Within SevenNet-0 (machine-learned potential), FeMoLa2Si2 (P-4m2, tetragonal) is found to have an enthalpy of formation of -0.58 eV/atom.
wurtzite SiGe (P63mc) was studied in DFT-PBE, where its volume per atom equals 21.9 Å³ per atom.
Within PBE+D3(BJ), Al4Te3 (R-3m, rhombohedral) is found to have a lowest zone-center optical phonon frequency (negative if imaginary) of 60.60 cm^-1.
NiPdPtFe (Pmmm, orthorhombic) was studied in DFT-PBE, where its average DOS within approximately ±0.2 eV of the Fermi level equals 0.876 states/eV per atom, its spin polarization around the Fermi energy equals -56.41 %, its GH equals 81.50 GPa, its isotropic Young's modulus in the Voigt–Reuss–Hill (VRH) scheme equals 214.3 GPa and its maximum spin magnetic moment on a single atom equals 3.185 Bohr magnetons.
Sn2HfS3Se3 (Cm, monoclinic) was studied in rev-vdW-DF2 (remark: doubtful: the gap is so narrow that the bands may be inverted), where its effective mass of electrons equals 0.69 m_0.
Within CHGNet 0.3.0 (machine-learned potential), δ′-Al3Li (ε_[111] = +1.5%, uniaxial) is found to have an E_strain of 0.613 meV/atom and a σ_uniaxial (tensile > 0) of 0.821 GPa.
Within PBE+D3(BJ), Mo3SnS8 (Imm2, orthorhombic) is found to have an enthalpy of formation of -0.66 eV/atom.
Within DFT-r2SCAN, ordered Hf0.5Ti0.5N (Pmmn, orthorhombic) is found to have a B0 of 275 GPa.
Within MACE-MPA-0 (machine-learned potential), TiAl (P-6m2) (-3% biaxial strain in the (0001) plane) is found to have a lowest zone-center optical phonon frequency (negative if imaginary) of 159.3 cm^-1.
Within DFT (LDA), lithium iodide (LiI) (Fm-3m, cubic) (under 2 GPa pressure) is found to have a volume per atom of 22.9 Å³ per atom. Experiment gives LiI (Fm-3m) at ambient pressure a volume of 27.00 Å³/atom (diffraction).
Within DFT-PBEsol, fluorite calcium fluoride is found to have a Poisson's ratio (Voigt–Reuss–Hill average) of 0.292, a longitudinal sound velocity vl (polycrystalline) of 6.641 km s⁻¹, an aggregate shear-wave velocity VS of 3.597 km s⁻¹ and a Debye temperature from elastic constants of 504.3 K. In the lab, CaF2 (Fm-3m) shows a Poisson's ratio of 0.28 (fluorite), a longitudinal speed of sound of 6800 m/s, a transverse speed of sound of 3.664 km/s (fluorite, 298 K, Hill average of single-crystal constants, pulse ultrasonic) and a Debye temperature of 470 K (fluorite).
Within DFT-PBEsol, AlInGaScO6 (Cm, monoclinic) (+1.6% [010] uniaxial strain, lateral dimensions fixed) is found to have a mean nearest-neighbour distance of 1.873 Å, a shortest Ga–X distance (X in the first shell) of 1.835 Å and a longest Ga–X distance (X = first-shell neighbor) of 1.863 Å.
Within DFT-PBE, NiTiPd2Ge2 (P-6m2, hexagonal) (remark: doubtful: it includes the strain energy of another functional's geometry) is found to have an enthalpy of formation of -0.33 eV/atom.
Within PET-MAD-S 1.6 (machine-learned potential), ordered MgSe0.4Te0.6 (R-3m, rhombohedral) is found to have an elastic constant C44 of 36.06 GPa, a Poisson's ratio (Voigt–Reuss–Hill average) of 0.226, a longitudinal sound velocity vl (polycrystalline) of 4.678 km s⁻¹, an aggregate shear-wave velocity VS of 2.785 km s⁻¹ and a Debye temperature from elastic constants of 318.6 K.
Ti2N2O (Cmc21) was studied in SevenNet-0 (machine-learned potential), where its volume per atom equals 16.5 Å³ per atom.
Ti2PbCaO6 (P4/mmm, tetragonal) (under 4 GPa pressure) was studied in DFT (LDA), where its volume per atom equals 11.2 Å³ per atom.
ordered Ge0.25Si0.75 (P3m1, trigonal) (under biaxial strain of +1.5% in the (0001) plane) was studied in DFT-PBE, where its out-of-plane strain normal to (0001) equals -0.428 %.
TiHfPbSrO6 (Pmmm, orthorhombic) (under biaxial strain of +1.5% in the (001) plane) was studied in DFT-PBEsol, where its harmonic mean of the directional hole effective masses equals 0.483 m_0, its E_strain equals 5.627 meV/atom and its mean in-plane stress σ∥ (positive = tensile) equals 4.812 GPa.
Within DFT-r2SCAN, SrCaGaSbO6 (I-4) (remark: doubtful) is found to have a harmonic mean of the directional hole effective masses of 1.432 m_0.
SnZrPb2O6 (R3m, rhombohedral) was studied in PBE0@PBE, where its calculated lowest direct bandgap equals 5.212 eV.
Within DFT-PBEsol, CrKNa2F6 (Fm-3m, cubic) is found to have an enthalpy of formation of -2.61 eV/atom.
Ni3Pt2Fe3 (P4mm, tetragonal) (ε_[110] = -4.5%, uniaxial) was studied in EAM (force field), where its volume per atom equals 11.5 Å³ per atom.
Within DFT-PBE, TlYS2 (R-3m) is found to have a volume per atom of 26.5 Å³ per atom.
ordered WReSe0.5Te3.5 (P3m1, trigonal) was studied in rVV10, where its enthalpy of formation equals 0.12 eV/atom.